Calculated properties

Within r2SCAN+SOC, antiperovskite Sr3SnO (Pm-3m) (+2.4% biaxial strain in the (001) plane) is found to have an average volume per atom of 28.2 Å³/atom.
cubic As4 Ba3 Na4 Sr1 (P-43m) was studied in HSE06, where its average volume per atom equals 34.0 Å³/atom.
Within r2SCAN, Ga3Ge (Fm-3m) is found to have an average volume per atom of 18.5 Å³/atom.
orthorhombic Bi2 O2 S1 (Pnnm) was studied in PET-OMAD-S+D3(BJ) (machine-learned potential) (remark: doubtful), where its average volume per atom equals 16.8 Å³/atom.
1T-SiTe2 (P-3m1) ([11-20] axis strained uniaxially by +1%) was studied in BEEF-vdW, where its average volume per atom equals 29.4 Å³/atom.
GaAlP2 (C2/m) (at 1 GPa) was studied in r2SCAN-L, where its average volume per atom equals 20.4 Å³/atom.
tetragonal As1 Cd4 Cs1 P2 (P4/mmm) was studied in PBEsol, where its average volume per atom equals 25.8 Å³/atom.
monoclinic As4 Cd1 Hg1 Sr4 (Cm) (biaxially strained by +1% in the (001) plane) was studied in PBEsol, where its average volume per atom equals 28.2 Å³/atom.
Within PBEsol, tetragonal Nb1 O4 Y1 (I41/amd) is found to have an average volume per atom of 14.4 Å³/atom. Experimentally, Nb1 O4 Y1 (C2/c) has a volume of 12.22 Å³/atom (diffraction).
Within PET-OMAD-S (machine-learned potential), Be2SSe (I-42d) is found to have an average volume per atom of 15.5 Å³/atom.
hexagonal B1 Ru1 (P-6m2) (biaxially strained by +1% in the (10-10) plane) was studied in SCAN, where its average volume per atom equals 10.1 Å³/atom.
Within PET-OMAD-S (machine-learned potential), trigonal Cu2 P2 Zr1 (P-3m1) is found to have an average volume per atom of 15.0 Å³/atom.
Within LDA, hexagonal ordered Sn0.5Ge0.5 (P-6m2) ([0001] axis strained uniaxially by -0.75%) is found to have an average volume per atom of 27.1 Å³/atom.
hexagonal Cu2 La1 Ni3 (P6/mmm) (biaxially strained by -2.4% in the (0001) plane) was studied in HISS, where its average volume per atom equals 14.1 Å³/atom.
1T-VTe2 (P-3m1) was studied in HSE06+D3(BJ), where its average volume per atom equals 23.8 Å³/atom. In experiments on VTe2 (C2/m), the volume is 24.47 Å³/atom (diffraction).
trigonal F6 Li1 Rb1 Zn1 (P312) ([0001] axis strained uniaxially by -0.75%) was studied in r2SCAN, where its average volume per atom equals 15.4 Å³/atom.
orthorhombic Ba1 Ir1 Rh1 (Imma) was studied in MACE-MPA-0 (machine-learned potential), where its average volume per atom equals 20.8 Å³/atom.
orthorhombic Cd2 In2 S8 Zn3 (F222) was studied in PET-OMAD-S (machine-learned potential), where its average volume per atom equals 22.6 Å³/atom.
Within PBEsol, orthorhombic Hf1 Nb3 Pd3 Ti3 Zr2 (Cmm2) is found to have an average volume per atom of 17.3 Å³/atom.
orthorhombic Al1 In2 N4 Sc1 (Cmmm) ([001] axis strained uniaxially by -1%) was studied in PBEsol, where its average volume per atom equals 11.2 Å³/atom.
Within PET-OMat-S (machine-learned potential), tetragonal Ge1 Ni3 (I4/mmm) is found to have an average volume per atom of 11.4 Å³/atom.
Within HSE06, NiSn (Cmcm) is found to have an average volume per atom of 16.0 Å³/atom. In the lab, NiSn (P63/mmc) shows a volume of 18.18 Å³/atom (diffraction).
tetragonal Br1 Cd2 Cl1 F4 Rb2 (I4mm) was studied in vdW-DF3-opt2, where its average volume per atom equals 23.6 Å³/atom.
Sc2Ir3Zn (P-3m1) was studied in r2SCAN+SOC, where its average volume per atom equals 15.5 Å³/atom.
Within vdW-DF3-opt1, t-HfO2 (pressure: 2.5 GPa) is found to have an average volume per atom of 10.8 Å³/atom. Measurements on HfO2 (P21/c) at ambient pressure find a volume of 11.53 Å³/atom (diffraction).
tetragonal Fe1 Ti4 (I4/m) was studied in PET-OMat-S (machine-learned potential), where its average volume per atom equals 15.5 Å³/atom.
TaRhCo4 (F-43m) was studied in MACE-MPA-0 (machine-learned potential), where its average volume per atom equals 12.5 Å³/atom.
monoclinic O4 Sn1 Sr2 (P21/m) was studied in MS-B86bl, where its average volume per atom equals 18.8 Å³/atom.
tetragonal As1 Cs2 Sb1 Sr2 (P4mm) was studied in PET-OMAD-S+D3(BJ) (machine-learned potential), where its average volume per atom equals 40.2 Å³/atom.
orthorhombic Ag1 Au2 La1 Pd2 (Imm2) was studied in r2SCAN, where its average volume per atom equals 19.4 Å³/atom.
Within LAK, HfZrSi2As2 (P4mm) is found to have an average volume per atom of 18.2 Å³/atom.
orthorhombic Co1 Ge1 Ir1 Si1 (Pmn21) was studied in BEEF-vdW, where its average volume per atom equals 13.9 Å³/atom.